Computed values

cubic inverse perovskite Ca3GeO by SevenNet-l3i5+D3(BJ) (machine-learned potential) → atomic volume 20.6 Å^3/atom; vs measured: volume = 21.14 Å³/atom (diffraction)
orthorhombic Cu2AuGaSe2S2 (No. 42), superlattice with a 1 + 1 repeat by MACE-MPA-0 (machine-learned potential) → B0 64 GPa